Computed values

ZnCo₂ZrHf in Imm2, no. 44, ε_[010] = +2.25%, uniaxial | revTPSS | calculated VBM–CBM gap: 0.00 eV
ZnCsI₃ in Cmc2₁, no. 36, pressure: 1.5 GPa | HSE06 hybrid DFT | calculated minimum vertical band gap: 4.015 eV
Ru₃TiC₂N₂ in I4/mmm, no. 139 | r2SCAN meta-GGA | density of states N(E) averaged over approximately E_F ± 0.2 eV: 0.912 states/eV per atom
sulphur dioxide in P1, no. 1, pressure: 1 GPa | HSE06+D3 (remark: without LO-TO splitting) | highest Γ-point phonon frequency: 1341 1/cm; vs experimental value: SO2 (Aea2) at ambient pressure: highest zone-centre phonon 1322 cm⁻¹ (infrared absorption)
Sr4GeTeI2 in P2/m | HSE06 hybrid DFT | ΔH_f: -1.46 eV/atom
LaMg₄Ba in F-43m, no. 216 | HSE06 hybrid DFT | volume per atom: 31.1 Å³ per atom
ZrIn₂F₆ in C2/m, no. 12, ε_[100] = +1%, uniaxial | DFT (PBEsol) (remark: without LO-TO splitting) | highest Γ-point phonon frequency: 566 1/cm
ordered Mg₀.₅Hg₀.₅S in P3m1, no. 156 | MS2 | calculated VBM–CBM gap: 0.84 eV
aluminum diboride in P6/mmm, no. 191, ε_[11-20] = -1.2%, uniaxial | MACE-MPA-0 (machine-learned potential) (remark: without LO-TO splitting) | highest Γ-point phonon frequency: 658 1/cm; vs experimental value: unstrained AlB2 (hexagonal AlB2-type, P6/mmm): highest zone-centre phonon 980 cm⁻¹ (Raman scattering)
Heusler GaCo₂Ti, (001)-plane biaxial strain: +4.5% | r2SCAN meta-GGA (remark: without LO-TO splitting) | highest Γ-point phonon frequency: 293 1/cm
PbCo₂La₂Si in P4mm, no. 99 | HSE06 hybrid DFT | ΔH_f: -0.61 eV/atom
GaPd₂Mg₂ in Immm, no. 71 | HSE06 hybrid DFT | ΔH_f: -0.74 eV/atom
rocksalt barium monoxide in Fm-3m, no. 225, (001)-plane biaxial strain: -1.2% | r2SCAN meta-GGA | wavenumber of the lowest-lying optical phonon at the Brillouin zone centre (negative if imaginary): 61.94 1/cm | ⟨ε_∞⟩: 3.892 | polarization-averaged long-wavelength refractive index: 1.973 | double refraction (n_e − n_o): -0.014; vs experimental value: unstrained BaO (Fm-3m): electronic permittivity 4 (298 K), refractive index 1.9 (300 K, over 400-700 nm)
PbSn₂Si in R3m, no. 160 | MS1 | density of states N(E) averaged over approximately E_F ± 0.2 eV: 0.129 states/eV per atom
PbSr₆O₈ in Fm-3m, no. 225 | r2SCAN meta-GGA | calculated density: 5.377 g/cm³ | avg. NN distance r_NN: 2.405 Å | lattice parameter a: 10.21 Å | average Pb-site bond length (6 nearest neighbors): 2.236 Å
PbMn₃ in Cmcm, no. 63 | SevenNet-0 (machine-learned potential) | volume per atom: 16.9 Å³ per atom